First-principles data

compound; space group; case; theory; remark; result; experiment
In3S4; Cmmm; -; LDA+SOC; -; near-Fermi-level density of states (DOS, window half-width ≈ 0.2 eV) 0.138 states/eV per atom; -
benitoite-type BaSi4O9; -; -; PBEsol; -; bulk modulus K 140 GPa; -
K2TiBr4I2; C2/m, no. 12; pressure: 6 GPa; DD-r2SCANH; -; "strong-absorption onset (α = 10 μm⁻¹) 2.385 eV; reflectance at 589 nm 22.96 %; n at 589 nm 2.840; extinction coefficient at 589 nm 0.012; n at 193 nm 1.913; extinction coefficient at 193 nm 0.438"; -
RhBiSe; P213; +3% biaxial strain in the (111) plane; HSE06; -; calculated bandgap energy 0.44 eV; -
HfFeAs; P-62m, no. 189; -; r2SCAN; not the ground state; "near-Fermi-level density of states (DOS, window half-width ≈ 0.2 eV) 0.337 states/eV per atom; near-E_F spin polarization 40.28 %; maximum site-projected spin moment 1.814 μB"; -
CdZn2S2Se; R3m, no. 160; -; CAM-B3LYP; -; calculated bandgap energy 4.64 eV; -
InGa4PSb4; I-4, no. 82; -; HSE06; -; calculated smallest valence-to-conduction band gap at the same k-point 0.863 eV; -
SiCP2; P21, no. 4; -; LDA; -; near-Fermi-level density of states (DOS, window half-width ≈ 0.4 eV) 0.258 states/eV per atom; -
Mg2RuFeO6; R3, no. 146; R3 chemical order, 100% hetero-pairs; r2SCAN; doubtful: the run may have ended in a false, metastable or unconverged electronic or spin state; "lattice parameter along the a axis 5.026 Å; unit-cell edge length c 13.46 Å; density 5.102 g cm⁻³; average distance from each atom to its closest neighbor 1.932 Å"; -
VHg5Ag2; I4/mmm, no. 139; -; PET-OMat-S (machine-learned potential); -; E_form 0.22 eV atom⁻¹; -
Cu2ZnHfS4; I-4, no. 82; -; r2SCAN; -; "density 5.259 g cm⁻³; average distance from each atom to its closest neighbor 2.325 Å; lattice parameter along the a axis 5.382 Å; unit-cell edge length c 10.88 Å; mean distance d_avg of the 4 nearest atoms from the Hf site 2.404 Å"; -
CoCuAl; I4mm, no. 107; uniaxial strain ∥ [100]: +1.5%; PBEsol; -; calculated bandgap energy 0.00 eV; -
Mg3Y3AgCuZn; P-6; -; r2SCAN; -; cell volume per atom 22.5 Å^3/atom; -
Pt5Al; P4/mmm; -; rev-vdW-DF2; -; calculated bandgap energy 0.00 eV; -
AsSbSTe2; Imm2, no. 44; -; OFR2; -; near-Fermi-level density of states (DOS, window half-width ≈ 0.2 eV) 0.596 states/eV per atom; -
La2AsSe; Pmmn, no. 59; -; PBEsol; -; cell volume per atom 27.9 Å^3/atom; -
Pd2CuSn; P4/mmm; at 6 GPa; PBEsol; without LO-TO splitting; highest optical phonon frequency at Γ 226 cm-1; -
CO2; P42/mnm, no. 136; -; vdW-DF3-opt1; without LO-TO splitting; highest optical phonon frequency at Γ 2324 cm-1; CO2 (alpha-CO2 (cubic), Pa-3): highest zone-centre phonon = 2344 cm⁻¹ (film, 65 K, infrared transmission spectroscopy)
ZrNb2Si2C5; P3m1; P3m1 order with 30% unlike pairs; PET-OMat-S (machine-learned potential); -; cell volume per atom 13.3 Å^3/atom; -
Pb2Cd2SnSe5; R-3m, no. 166; R-3m chemical order, 25% hetero-pairs; PET-OMat-S (machine-learned potential); -; "Hill-averaged shear modulus G_H 19.02 GPa; isotropic Young's modulus in the Voigt–Reuss–Hill (VRH) scheme 50.77 GPa; single-crystal elastic constant C11 73.56 GPa; single-crystal elastic constant C12 39.72 GPa; single-crystal elastic constant C13 39.44 GPa; single-crystal elastic constant C33 76.54 GPa"; -
D019 Co3Pt; -; magnetic moments in a 120° arrangement; WC; -; net magnetization 0.00 μB per atom; -
Pb2AlNbO6; Fm-3m; -1.2% uniaxial strain along [110]; r2SCAN; -; cell volume per atom 12.0 Å^3/atom; -
Au2Al2C3; R3m; at 1.5 GPa; r2SCAN; doubtful: two programs disagree under PBEsol; unit-cell edge length c 28.03 Å; -
Ga4AlN2As3; R3m, no. 160; pressure: 5 GPa; PBEsol; -; calculated bandgap energy 0.00 eV; -
1T-Nb2CS2; P-3m1, no. 164; pressure: 1 GPa; r2SCAN+D3(BJ); -; near-Fermi-level density of states (DOS, window half-width ≈ 0.2 eV) 0.283 states/eV per atom; -
LiMgRh8Zn2Ga4; I4/mmm; -; LDA; -; near-Fermi-level density of states (DOS, window half-width ≈ 0.4 eV) 0.431 states/eV per atom; -
PI5; P4/nmm, no. 129; pressure: 2 GPa; r2SCAN+D3(BJ); -; "lattice parameter along the a axis 8.192 Å; unit-cell edge length c 6.362 Å; density 5.176 g cm⁻³; average distance from each atom to its closest neighbor 2.570 Å; minimum first-shell distance around I 2.422 Å; longest I–neighbour distance in the first coordination sphere 2.644 Å"; -
V4InAlC2; P-6m2; at 6 GPa; SCAN; -; near-Fermi-level density of states (DOS, window half-width ≈ 0.2 eV) 0.589 states/eV per atom; -
WRu6Si5; Cmmm, no. 65; -; PET-OMat-S (machine-learned potential); without LO-TO splitting; highest optical phonon frequency at Γ 396 cm-1; -
Li2HgSnS2Te2; Ama2, no. 40; -; r2SCAN; -; cell volume per atom 28.1 Å^3/atom; -
Ag2Co8Ni; C2/m, no. 12; -; r2SCAN; -; net magnetization 1.44 μB per atom; -
Y2ScGaN4; C2/m, no. 12; -; PET-OMat-S+D3(BJ) (machine-learned potential); -; minimum optical phonon frequency ω_min at the Γ point (imaginary modes negative) -33.65 cm-1; -